Simulation summary

When MgHgSn2As4 (magnesium mercury tin arsenide) (I-4, no. 82) is calculated with r²SCAN+rVV10, the cell volume per atom is 27.7 Å³/atom.

We ran r²SCAN+rVV10 on CuGaSnS4 (copper gallium tin sulfide) (Imma, no. 74) and found that its cell volume per atom is 19.1 Å³/atom.

When Au2GaBS4 (I-4, no. 82) is calculated with r²SCAN+rVV10, the cell volume per atom is 18.3 Å³/atom.

We ran vdW-DF-cx on La2MgSb4 (lanthanum magnesium antimonide) (P-4m2, no. 115) and found that its cell volume per atom is 29.9 Å³/atom.

We ran HSE06 on BaInGeF (P4/nmm, no. 129) and found that its cell volume per atom is 24.4 Å³/atom.

When TiCr3Mn2B4 (titanium chromium manganese boride) (Amm2, no. 38) is calculated with r²SCAN, the cell volume per atom is 9.4 Å³/atom.

When TiNb5C5 (titanium niobium carbide) (Cm, no. 8) is calculated with r²SCAN, the cell volume per atom is 12.0 Å³/atom.

When TlBiSe2 (R-3m) is calculated with r²SCAN, the cell volume per atom is 30.2 Å³/atom.

We ran r²SCAN on the Mg-Ir-Al compound MgIr6Al5 (Immm, no. 71) and found that its cell volume per atom is 13.5 Å³/atom.

We ran r²SCAN+rVV10 on Th4SiAs3 (P2/c, no. 13) and found that its cell volume per atom is 27.1 Å³/atom.

We ran r²SCAN on the Ba-Bi compound Ba2Bi3 (Immm, no. 71) and found that its cell volume per atom is 39.4 Å³/atom. Experimentally, it has a volume of 38.43 Å³/atom (293 K, diffraction).

We ran r²SCAN on Co2AlSi (cobalt aluminum silicide) (Fm-3m, no. 225) and found that its cell volume per atom is 10.8 Å³/atom.

We ran LDA on MoB-type WB and found that its cell volume per atom is 10.1 Å³/atom. Measurements on it find a volume of 10.27 Å³/atom (diffraction).

When Zr2MoRu (Fm-3m) is calculated with r²SCAN, the cell volume per atom is 17.8 Å³/atom.

When Ag2CuPTe4 (Pmn2_1, no. 31) is calculated with HSEsol, the cell volume per atom is 27.8 Å³/atom.

We ran r²SCAN on the Mg-Ag-Sn compound MgAg2Sn (Fm-3m, no. 225) and found that its cell volume per atom is 19.5 Å³/atom.

When AlTa2O6 (Cmmm) is calculated with r²SCAN, the cell volume per atom is 10.7 Å³/atom.

When the Lu-Co-Zn compound Lu2Co2Zn (Cmmm, no. 65) is calculated with r²SCAN, the cell volume per atom is 18.2 Å³/atom.

We ran r²SCANh on Na2ZnGeO4 (Pc, no. 7) and found that its cell volume per atom is 13.1 Å³/atom. In experiments on it, the volume is 13.26 Å³/atom (diffraction).

We ran r²SCAN on orthorhombic perovskite CaHfO3 and found that its cell volume per atom is 12.7 Å³/atom.

When Sc2TiCo5B2 (scandium titanium cobalt boride) (P4/mbm, no. 127) is calculated with r²SCAN+rVV10, the cell volume per atom is 11.3 Å³/atom.

When MgSnO3 (magnesium tin oxide) (Pna2_1, no. 33) is calculated with HSE06, the cell volume per atom is 10.8 Å³/atom.

We ran r²SCAN on the Mn-Fe compound Mn6Fe7 (I4/mmm, no. 139) and found that its cell volume per atom is 12.7 Å³/atom.

We ran PBEsol on Co5Al4Ge (P4/mmm) and found that its cell volume per atom is 11.4 Å³/atom.

We ran r²SCAN on ScC (scandium carbide) (I4/mmm, no. 139) and found that its cell volume per atom is 14.0 Å³/atom.

We ran r²SCAN+rVV10 on MgCd2Te3 (magnesium cadmium telluride) (Cc, no. 9) and found that its cell volume per atom is 34.2 Å³/atom.

We ran r²SCAN on Co2CuSi4 (R-3m) and found that its cell volume per atom is 11.8 Å³/atom.

We ran r²SCAN on Zn3InGaO6 (zinc indium gallium oxide) (R3m, no. 160) and found that its cell volume per atom is 11.7 Å³/atom.

We ran HSE06 on AgCd2AlS4 (silver cadmium aluminum sulfide) (Pmn2_1, no. 31) and found that its cell volume per atom is 23.5 Å³/atom.

We ran r²SCAN+rVV10 on SmInS3 (samarium indium sulfide) (Pmc2_1, no. 26) and found that its cell volume per atom is 23.0 Å³/atom.

We ran r²SCAN on the Sc-Cu-Ga compound ScCu3Ga2 (P6_3/mmc, no. 194) and found that its cell volume per atom is 14.4 Å³/atom.

We ran r²SCAN on the Zr-Ru-Ga compound Zr2Ru3Ga9 (Cmcm, no. 63) and found that its cell volume per atom is 15.7 Å³/atom.